Calculated properties

Within DFT (PBEsol), ordered In0.75Al0.25P0.5Sb0.5 (Amm2, #38) (remark: doubtful: the gap is so narrow that the bands may be crossed or inverted) is found to have a calculated bandgap energy of 0.03 eV.
alpha-AgGaO2 (R-3m) was studied in DFT (r2SCAN), where its atomic volume equals 12.0 A^3/atom. As measured, AgGaO2 (Pna21) has a volume of 13.59 Å³/atom (293 K, diffraction).
Within hybrid DFT (HSE06), TaMo15 (Pm-3m) (+1.5% biaxial strain in the (001) plane) (remark: doubtful) is found to have a ΔE vs. the undeformed cell of 12.22 meV atom⁻¹.
Ti2FeAuCo2Al2 (P-4m2, #115) was studied in DFT (PBEsol) (remark: not the ground state), where its D(E) averaged from about 0.2 eV below to about 0.2 eV above EF equals 0.585 states/eV per atom, its spin polarization near the Fermi level equals 11.83 %, its GH equals 74.94 GPa, its aggregate Young's modulus Y (VRH) equals 198.0 GPa, its elastic stiffness c11 equals 271.6 GPa and its elastic stiffness c12 equals 107.0 GPa.
Within vdW-DF2, MgTiCdGa (Pmmm, #47) (under biaxial strain of -0.5% in the (010) plane) is found to have an optical reflectivity at a wavelength of 589 nm of 52.65 %, a refractive index n (λ = 589 nm) of 3.873, an optical constant k at λ = 589 nm of 2.996, a refractive index n (λ = 193 nm) of 0.389 and an optical constant k at λ = 193 nm of 2.126.
Within DFT (PBEsol), Pb3ZrTi2O9 (Pm, #6) (+2.4% [001] uniaxial strain) is found to have an atomic volume of 13.2 A^3/atom.
WIrCoCu (F-43m, #216) (under 4 GPa pressure) was studied in DFT-LDA, where its D(E) averaged from about 0.2 eV below to about 0.2 eV above EF equals 0.753 states/eV per atom, its Fermi velocity averaged over the Fermi surface equals 2.446 10⁵ m/s, its spin polarization near the Fermi level equals 20.16 % and its largest single-site spin moment (m_max) equals 0.773 μ_B.
Within DFT (PBEsol), B2Al2NP3 (P3m1, #156) is found to have a D(E) averaged from about 0.2 eV below to about 0.2 eV above EF of 0.140 states/eV per atom.